Task: estimate the PBEsol result for gallium incorporated on the vanadium sublattice (Ga(V)) in indium orthovanadate (InVO4) in Cmcm, orthorhombic (1 in 6).
Answer: net spin magnetic moment per cell 2 Bohr magnetons and largest on-site spin moment 0.642 Bohr magnetons

Task: estimate the HSE06 result for a (101) film of tantalum ruthenium germanide TaRu3Ge2 (about 11 Å thick (on the ordered crystal's own axes), with Ni for the outermost Ru).
Answer: calculated electronic band gap 0.00 eV

As measured, ThPt2 (I4/mmm) has a band gap of 0 eV (metallic, no gap).
Q: What does PBEsol give for the Th-Pt compound ThPt2 in I4/mmm, tetragonal?
A: The calculated electronic band gap is 0.00 eV.

Task: estimate the DD-r²SCANH result for the rubidium lithium yttrium chloride RbLi2YCl6 in R-3, rhombohedral.
Answer: calculated largest gap near E_F 9.158 eV and calculated ε(lowest unoccupied) − ε(highest occupied) 9.158 eV

Q: What does AM05 give for aluminum incorporated on the mercury sublattice (Al(Hg)) (site 2 of 2) in BrCuHgSe in Pmma, orthorhombic (1 in 8)?
A: The calculated largest gap near E_F is 0.568 eV and the calculated ε(lowest unoccupied) − ε(highest occupied) is 0.000 eV.

Task: estimate the PBEsol result for the (10-10) face of Mo-Zn compound Mo2Zn in P-3m1, trigonal (19.1 Å film).
Answer: specific surface energy 3.19 J/m²

Task: estimate the r2SCAN result for the (11-20) face of lithium uranium nitride Li2UN2 in P-3m1, trigonal (3.4 Å film).
Answer: electron affinity χ 2.05 eV

Task: estimate the PBEsol result for the cesium erbium sulfide CsErS2 in R-3m, rhombohedral.
Answer: formation energy -1.81 eV per atom

Task: estimate the r2SCAN result for the (100) surface of PdCrO4 in Cmmm (9.4 Å film).
Answer: specific surface energy 1.19 J/m²

Q: What does LDA give for copper incorporated on the magnesium sublattice (Cu(Mg)) (site 1 of 5) in Mg-Y compound Mg15Y in P-6m2, hexagonal (1 in 45) (remark: doubtful: it includes the strain energy of another functional's geometry)?
A: The substitution energy E_sub is 0.59 eV.

Task: estimate the r²SCAN+rVV10 result for the magnesium zinc tin oxide MgZn2Sn5O8 in Pmm2, orthorhombic.
Answer: hole effective mass m_h* harmonically averaged over directions 1.481 mₑ and formation energy referenced to the P4mm phases of Mg3Sn5O8 and Zn3Sn5O8 -0.036 meV per atom

Task: estimate the r2SCAN result for a neutral Se vacancy (site 1 of 8) in TiSnPt2Se8 in P3m1 (36-atom cell, from the pure elements) (remark: doubtful: it includes the strain energy of another functional's geometry).
Answer: E_form 2.02 eV

Task: estimate the r²SCAN+D3(BJ)-ATM result for BaI2O6 in C2/c, monoclinic.
Answer: V/N 18.2 A^3/atom

Q: What does LDA give for the La-Ta-Ir compound LaTa2Ir2 in I4/mmm, tetragonal?
A: The formation energy is -0.54 eV per atom.

Q: What does LDA give for the (10-10) face of Hf-Ir-Cu-Al compound Hf3Ir2CuAl3 in P-62m, hexagonal (12.4 Å film)?
A: The work function φ is 4.00 eV.

Task: estimate the PBEsol result for a neutral native oxygen interstitial (O(i)) in Ge3O8Si in C2, monoclinic (24-atom cell, from the pure elements).
Answer: E_form 1.74 eV

Task: estimate the PBEsol result for a neutral arsenic vacancy defect (v(As)) (site 3 of 6) in indium aluminum arsenide In5AlAs6 in Pm, monoclinic (24-atom cell) (remark: doubtful).
Answer: net spin magnetic moment per cell 0.000 Bohr magnetons and largest on-site spin moment 0.000 Bohr magnetons

Q: What does r²SCAN+SOC give for a neutral native strontium interstitial (Sr(i)) in strontium magnesium nitride Sr6Mg2N in Fm-3m, cubic (36-atom cell, from the pure elements)?
A: The E_form is 2.25 eV.

Task: estimate the HSE06 result for Pb substituting for Ga (10-fold site) in ScPdGa4 in P21/m (1 in 16).
Answer: density of states within about 0.4 eV of the Fermi energy 0.247 states/eV per atom

Task: estimate the vdW-DF-C09 result for a neutral scandium-on-tin antisite defect (Sc(Sn)) in CNSc3Sn in P-3m1, trigonal (36-atom cell, from the pure elements) (remark: doubtful: it includes the strain energy of another functional's geometry).
Answer: E_form 1.52 eV

Q: What does PBEsol give for europium incorporated on the gadolinium sublattice (Eu(Gd)) in zircon-type gadolinium orthovanadate (1 in 6)?
A: The net spin magnetic moment per cell is 41 Bohr magnetons and the largest on-site spin moment is 6.876 Bohr magnetons.

Q: What does HSE12s give for lead incorporated on the zirconium sublattice (Pb(Zr)) in 1T-zirconium(IV) telluride in P-3m1, trigonal (11.1% Pb)?
A: The density of states within about 0.4 eV of the Fermi energy is 0.284 states/eV per atom.

Task: estimate the PBEsol result for the (100) surface of Fe5Co3 in I4/mmm (4.0 Å film).
Answer: net magnetization 2.34 μB/atom

Q: What does HSE06+D3(BJ) give for S3SeSnZr in P3m1, trigonal?
A: The calculated largest gap near E_F is 1.238 eV and the calculated ε(lowest unoccupied) − ε(highest occupied) is 1.238 eV.